DFT results

Crystal & Space group & Case & Method & Remark & Result & measured \\
\hline
orthorhombic Hf$_{2}$N$_{5}$Nb$_{2}$Zr & Immm, no. 71 & - & DFT-PBE & - & DOS near E$_{F}$ (about ±0.2 eV) 0.461 states/eV per atom & - \\
monoclinic BiCuNi$_{3}$Sn$_{2}$ & Cm, no. 8 & uniaxial [001] strain of -1% & DFT-PBEsol & - & DOS near E$_{F}$ (about ±0.2 eV) 0.499 states/eV per atom; E$_{strain}$ 0.400 meV/atom; uniaxial stress σ (positive in tension) -0.948 GPa & - \\
orthorhombic N$_{3}$Nb$_{2}$V & Immm, no. 71 & - & DFT-PBEsol & - & DOS near E$_{F}$ (about ±0.2 eV) 0.595 states/eV per atom; spin polarization near the Fermi level 18.30 %; maximum atom-resolved spin moment 0.898 Bohr magnetons & - \\
orthorhombic S$_{3}$Zn & Pmm2, no. 25 & in the unit cell of MgS$_{3}$ & DFT-PBE & doubtful & DOS near E$_{F}$ (about ±0.2 eV) 0.196 states/eV per atom; mean Fermi speed 11.37 10⁵ m/s & - \\
tetragonal CuGe$_{2}$ & I4/mcm, no. 140 & relaxed from Fmmm & AM05 & - & DOS near E$_{F}$ (about ±0.2 eV) 0.350 states/eV per atom & - \\
omega-phase Ti & - & - & DFT-PBE & - & DOS near E$_{F}$ (about ±0.2 eV) 0.935 states/eV per atom; mean Fermi speed 2.361 10⁵ m/s & - \\
HfZr & P-6m2 & -4.5% biaxial strain in the (0001) plane, other dimensions held & DFT (LDA) & - & DOS near E$_{F}$ (about ±0.2 eV) 1.036 states/eV per atom; mean Fermi speed 3.241 10⁵ m/s & - \\
cubic MoO$_{3}$Sr & - & - & DFT (LDA) & - & DOS near E$_{F}$ (about ±0.2 eV) 0.347 states/eV per atom & - \\
KCrH3 & Pm-3m & - & DFT-r2SCAN & doubtful & DOS near E$_{F}$ (about ±0.2 eV) 0.111 states/eV per atom; spin polarization near the Fermi level 100 % & - \\
cubic CoPd$_{3}$ & Pm$\bar{3}$m, no. 221 & - & TPSS & - & DOS near E$_{F}$ (about ±0.2 eV) 1.565 states/eV per atom; mean Fermi speed 2.547 10⁵ m/s; spin polarization near the Fermi level -68.36 %; maximum atom-resolved spin moment 2.058 Bohr magnetons & CoPd3 (alloy, Fm-3m): ordered moment = 2 μB (for Co, neutron diffuse scattering) \\
monoclinic Cu$_{3}$Ni$_{3}$Sn$_{2}$ & Pm, no. 6 & (001) in-plane biaxial strain of +3% & DFT (LDA) & - & DOS near E$_{F}$ (about ±0.2 eV) 0.514 states/eV per atom; E$_{strain}$ 16.21 meV/atom; direction-averaged in-plane stress σ$_{ip}$ (positive for tension) 6.674 GPa & - \\
monoclinic Co$_{3}$RhRu$_{2}$Ta$_{2}$ & C2/m, no. 12 & - & DFT-r2SCAN & - & DOS near E$_{F}$ (about ±0.2 eV) 0.855 states/eV per atom & - \\